Calculated properties

When C10H16N2O3Te4 in C2/c is calculated with rVV10 (remark: doubtful: two programs disagree under rVV10), the hole conductivity effective mass (directional harmonic mean) is 3.768 mₑ.

We ran TPSSh on Sn2ZnCdCs4 in C2/m and found that its calculated smallest direct gap is 0.870 eV.

When In3Pd2Y3 in P-62m (-2.4% biaxial strain in the (0001) plane) is calculated with DFT-PBEsol (remark: doubtful), the density of states within about 0.2 eV of the Fermi energy is 0.686 states/eV per atom and the elastic strain energy is 9.317 meV per atom.

When CrB-type vanadium monoboride in Cmcm (-2.25% uniaxial strain along [100], other dimensions held) is calculated with DFT-PBEsol, the density of states within about 0.2 eV of the Fermi energy is 0.302 states/eV per atom, the Fermi-surface average of vF is 4.207 10⁵ m/s, the elastic strain energy is 7.925 meV per atom and the stress along the uniaxial loading direction (positive for tension) is -12.53 GPa.

We ran MACE-MPA-0 (machine-learned potential) on AgTiHf in P4/mmm and found that its Debye temperature from elastic constants is 267.3 K.

When BiCuSeTe in R-3m is calculated with rev-vdW-DF2, the hole conductivity effective mass (directional harmonic mean) is 0.139 mₑ.

When SiTe2 in Pa-3 (+0.8% uniaxial strain along [111]) is calculated with hybrid DFT (HSE06), the density of states within about 0.4 eV of the Fermi energy is 0.473 states/eV per atom.

We ran PET-MAD-S 1.6 (machine-learned potential) on MgRaAsH in P3m1 and found that its Hill shear modulus is 19.85 GPa, its Young's modulus E in the Hill approximation is 51.10 GPa, its single-crystal elastic constant C11 is 80.46 GPa, its single-crystal elastic constant C12 is 34.02 GPa, its single-crystal elastic constant C13 is 27.32 GPa and its single-crystal elastic constant C33 is 43.13 GPa.

When Ni2Pd2CoMn in P2/m (+0.75% uniaxial strain along [010]) is calculated with HISS (remark: doubtful: the cell isn't fully relaxed), the volume per atom is 13.9 Å³ per atom.

When GaAl4PAs4 in R3m is calculated with DFT (LDA), the hole conductivity effective mass (directional harmonic mean) is 0.221 mₑ.

We ran SevenNet-l3i5+D3(BJ) (machine-learned potential) on BaAgNaSe2 in Cmme and found that its E_f is -1.07 eV atom⁻¹.

We ran PET-OMAD-S (machine-learned potential) on V7Cu in Im-3m and found that its lowest ω_opt(Γ) (< 0 if imaginary) is 114.6 cm⁻¹.

When C12H8O2S in C2/c is calculated with HSE06+D3, the calculated smallest direct gap is 3.841 eV.

We ran DFT-PBEsol on hexagonal FeGe in P6/mmm and found that its bulk elastic modulus is 170 GPa. Experiment gives FeGe (P6/mmm) a bulk modulus of 135 GPa (hexagonal kagome parent cell, single crystal, high-pressure single-crystal XRD).

We ran revTPSS on InScY2N4 in Pmm2 (remark: doubtful: it includes the strain energy of another functional's geometry) and found that its E_f is -1.32 eV atom⁻¹.

We ran DFT (r2SCAN) on ScSiO in R-3m and found that its D_calc is 3.347 g/cm3, its avg. NN distance rNN is 2.198 Å, its lattice parameter a is 3.618 Å, its unit-cell parameter c is 23.39 Å and its avg. NN distance at the Sc site (4 neighbors) is 2.139 Å.